crystal & space group & case & theory & volume per atom [Å3/atom] & experiment \\
\hline
Si2Ge3 & Imma & - & GFN1-xTB (tight binding) & 23.4 & - \\
Mg$_{2}$SiGeBi$_{4}$ & I-4 & - & B1WC & 32.8 & - \\
CoAlSi & P2$_{1}$/m & at 6 GPa & MACE-MPA-0 (machine-learned potential) & 13.2 & - \\
In2GaAlP3Sb & Cm & - & MACE-MPA-0 (machine-learned potential) & 25.6 & - \\
Hf$_{2}$Zr$_{2}$C & P4/mmm & - & PBEsol & 18.7 & - \\
cubic double perovskite Ba$_{2}$ZnWO$_{6}$ & - & +1.2% biaxial strain in the (110) plane & HSE06 & 13.6 & unstrained Ba2ZnWO6 (Fm-3m): volume = 13.37 Å³/atom (diffraction) \\
Cs2KZrOH5 & I4mm & -0.5% uniaxial strain along [100] & r2SCAN & 20.6 & - \\
LaHSe2 & P21/m & - & r2SCAN & 25.2 & - \\
Ta$_{2}$P$_{3}$ & P-6m2 & - & LAK & 17.5 & - \\
NaCaYF$_{6}$ & P3 & - & HISS & 12.2 & - \\
Ta$_{3}$Ni & P4/mmm & - & EAM (force field) & 16.0 & - \\
MnFe$_{2}$Ni & R-3m & - & BEEF-vdW & 12.2 & - \\